## B1 lead telluride
DFT-PBEsol results
Poisson's ratio (Hill): 0.247
polycrystalline P-wave velocity: 3.127 km/s
polycrystalline transverse sound velocity: 1.812 km/s
ΘD (elastic): 185.8 K
measured: Poisson's ratio 0.26, longitudinal speed of sound 2910 m/s (300 K, ultrasonic pulse-echo), transverse speed of sound 1600 m/s, or 1.6 km/s (NaCl type), Debye temperature 176.7 K (rock salt, 0 K, from elastic constants, ultrasonic wave velocity)

## Ni8CuRhAl10 in I4/mmm, (001) in-plane biaxial strain of +3%
DFT-PBEsol results
cell volume per atom: 12.3 A^3/atom

## ordered RuSi0.75Ge0.25 in R3, ε_[1-100] = -2.4%, uniaxial
MACE-MPA-0 (machine-learned potential) results
total energy per atom referenced to zero strain: 7.226 meV atom⁻¹
applied uniaxial stress (σ > 0 for tension): -7.295 GPa

## CaAs in P-62m, ε_[0001] = +1%, uniaxial
DFT (r2SCAN) results
mean transverse normal strain: -0.169 %

## ordered Ir2Si0.5Ge0.5 in Pmn21, applied [100]–[001] shear of +1.8%
PET-MAD-S 1.6 (machine-learned potential) results
total energy per atom referenced to zero strain: 1.567 meV atom⁻¹
τ_shear: 1.987 GPa

## BaNi2Sb2 in I4/mmm
DFT (r2SCAN) results
enthalpy of formation: -0.59 eV per atom

## Ag2CdPbO4 in P2/m
DFT-PBEsol results
remark: doubtful: it relaxed to a cell whose proportions differ from the given one's by over 8%
enthalpy of formation: -0.61 eV per atom

## HfAg8 in I4/mmm
HSE12 results
cell volume per atom: 18.1 A^3/atom

## YNbO4 (yttrium niobate) in P-4m2
DFT-PBEsol results
harmonic mean of the directional hole effective masses: 1.368 m_0

## HfSeHBr in R3m
DD-RSH-CAM results
calculated Eg^dir: 3.192 eV

## Pt2NiAl3 in R3m
PBEsol+DMFT results
largest screened d-shell local moment in the paramagnetic phase: 0.150 Bohr magnetons
largest instantaneous d-shell magnetic moment: 1.032 Bohr magnetons
quasiparticle mass renormalization: 1.291

## Fe5Ni4Si3 in C2/m
DFT-PBEsol results
net magnetic moment μ: 0.79 μ_B/atom